DFT results

* HfZn [Pm-3m, cubic]: DFT-PBEsol polycrystalline longitudinal sound velocity 4.104 km/s, transverse elastic wave velocity in the polycrystal 2.106 km/s, Debye temperature from elastic wave velocities 271.9 K
* Br$_3$CsI$_3$RbZr [C2, monoclinic]: DFT-PBEsol average volume per atom 38.5 Å³/atom
* ordered Na$_{0.5}$Li$_{2.5}$P [P3m1, trigonal], -2% biaxial strain in the (0001) plane: DFT-PBEsol static dielectric constant ε$_0$ 11.6
* CSiTi$_2$ [R-3m, rhombohedral], at 2 GPa: LDA (VWN) N(E) within ~0.2 eV of E$_F$ 0.464 states/eV per atom, mean Fermi velocity ⟨v$_F$⟩ 3.912 10⁵ m/s
* ordered Sn$_{0.25}$Si$_{0.75}$ [P-4m2, tetragonal], +1.5% uniaxial strain along [110]: PET-OMat-S (machine-learned potential) average volume per atom 24.0 Å³/atom
* Mo$_2$NbS$_8$W [P-6m2, hexagonal]: rVV10 (remark: without LO-TO splitting) ω$_{max}$(Γ) 433 cm⁻¹
* rock-salt ScSe [Fm-3m, cubic]: DFT-PBE N(E) within ~0.2 eV of E$_F$ 0.640 states/eV per atom, mean Fermi velocity ⟨v$_F$⟩ 6.270 10⁵ m/s
* ordered Hg$_{0.25}$Zn$_{0.75}$S [Pm, monoclinic], +3% biaxial strain in the (010) plane: PET-OMAD-S (machine-learned potential) ΔE vs. the undeformed cell 13.86 meV atom⁻¹, average in-plane stress (tensile positive) 3.556 GPa
* O$_2$Si [Fd-3m, cubic]: PET-OMAD-S (machine-learned potential) average volume per atom 17.1 Å³/atom [experimental value: volume = 15.04 Å³/atom (diffraction)]
* Cd2BiCl [R3m]: PW91 N(E) within ~0.2 eV of E$_F$ 0.216 states/eV per atom
* ordered GeSe$_{0.75}$Te$_{0.25}$ [Pm, monoclinic], -3.6% biaxial strain in the (001) plane: rev-vdW-DF2 ΔE vs. the undeformed cell 20.95 meV atom⁻¹, average in-plane stress (tensile positive) -3.954 GPa
* Ti2CoCu [P4/mmm], +2% uniaxial strain along [100], other dimensions held: DFT-PBEsol N(E) within ~0.2 eV of E$_F$ 1.173 states/eV per atom, mean Fermi velocity ⟨v$_F$⟩ 2.661 10⁵ m/s, ΔE vs. the undeformed cell 2.511 meV atom⁻¹, tension-positive uniaxial stress 4.738 GPa